First-principles data

N4TiVZr2 (P3m1, trigonal), fixed Zr2TiNbN4 cell by r²SCAN+SOC => density of states N(E) averaged over approximately E_F ± 0.2 eV 0.547 states/eV per atom
MoTa8W3 (Immm, orthorhombic) by DFT (r2SCAN) => density of states N(E) averaged over approximately E_F ± 0.4 eV 0.921 states/eV per atom, maximum phonon frequency at Γ (simulation cell) 216.9 cm⁻¹, ΔE_mix vs. Fm-3m WMo3 and Fm-3m WTa3 -45.00 meV/atom
F2HNa3 (Immm, orthorhombic), uniaxially strained by -0.8% along [001] by WC => calculated bandgap energy 4.50 eV
Co2Ga3Mn (P4/mmm, tetragonal), (110) biaxial strain, ε = -2.4% by DFT-PBEsol => density of states N(E) averaged over approximately E_F ± 0.2 eV 0.439 states/eV per atom, spin polarization near the Fermi level -3.75 %, largest local magnetic moment (spin contribution) 2.209 μ_B, energy difference ΔE with respect to the unstrained lattice 13.55 meV/atom, mean in-plane stress σ_∥ (positive = tensile) -8.024 GPa
Ti6PdPt (Pm-3), +2.25% biaxial strain in the (110) plane by hybrid DFT (HSE06) => calculated bandgap energy 0.00 eV
CaO3Pd (P6322, hexagonal) by DFT-PBEsol => static dielectric constant 10.6
Mo4NbSi (Amm2, orthorhombic), uniaxial strain ∥ [001]: +2%, transverse dimensions constant by PET-OMat-S (machine-learned potential) (remark: without LO-TO splitting) => highest-frequency Γ mode without LO–TO splitting 266 cm⁻¹
BN (F-43m), -1% uniaxial strain along [001] by DFT-PBEsol => V/N 5.8 Å³/atom [experiment: unstrained BN (F-43m): volume = 5.91 Å³/atom (diffraction)]
AlCu4Ti (Cmmm, orthorhombic) by hybrid DFT (HSE06) => ΔH_f -0.19 eV atom⁻¹
K3LaBr6 (C2/m) by DFT-PBEsol => V/N 38.8 Å³/atom
Ti3Pt4 (I4/mmm) by r²SCAN+rVV10 => density of states N(E) averaged over approximately E_F ± 0.2 eV 0.680 states/eV per atom
AcCuO6S (P312, trigonal) by r²SCAN+rVV10 => ΔH_f -1.75 eV atom⁻¹
Sb3GaN2As2 (Amm2), on the lattice of In3GaN2As2 by PET-OMAD-S (machine-learned potential) => min. optical phonon freq. at Γ (imag. as negative) -123.9 cm⁻¹
aluminium arsenate (Cmcm, orthorhombic) by v2-sregTM => electron effective mass 0.39 m_0
O9PbSn4 (C2, monoclinic) by hybrid DFT (HSE06) => ΔH_f -1.44 eV atom⁻¹
YZrP2 (R-3m) by optB88-vdW => density of states N(E) averaged over approximately E_F ± 0.2 eV 0.396 states/eV per atom, average band velocity magnitude at E_F 6.155 10⁵ m/s
H6Mg2Sr (P-31m, trigonal), (11-20) biaxial strain, ε = -0.75% by DFT-PBEsol (remark: without LO-TO splitting) => highest-frequency Γ mode without LO–TO splitting 1331 cm⁻¹
CaBeAsH (P3m1) by MACE-MPA-0 (machine-learned potential) => second-order elastic constant C44 46.09 GPa, ν_VRH 0.207, longitudinal sound speed in the polycrystalline material 6.155 km s⁻¹, transverse sound velocity v_t of the polycrystalline aggregate 3.740 km s⁻¹, Debye temperature from elastic constants 501.2 K
germanium(IV) sulfide (I-42d, tetragonal) by DFT (r2SCAN) => V/N 24.1 Å³/atom [experiment: volume = 22.88 Å³/atom (diffraction)]
GeSbTa (P4/nmm, tetragonal) by r²SCAN+rVV10 => ΔH_f -0.23 eV atom⁻¹
In4Te3S (Pm) by DFT-PBEsol => density 6.336 g cm⁻³, avg. NN distance r_NN 2.742 Å, cell length a 4.650 Å, b-axis length 4.309 Å, c 11.44 Å, conventional-cell β 91.39 °
Ca2HgO3 (R-3m), on the lattice of Cd2HgO3 by DFT (r2SCAN) (remark: without LO-TO splitting) => highest-frequency Γ mode without LO–TO splitting 712 cm⁻¹
Li2MgZnN2 (R3m) by DFT (LDA) => V/N 9.6 Å³/atom
AsCu3S2Se2 (C2, monoclinic) by DFT-PBEsol => ΔH_f -0.19 eV atom⁻¹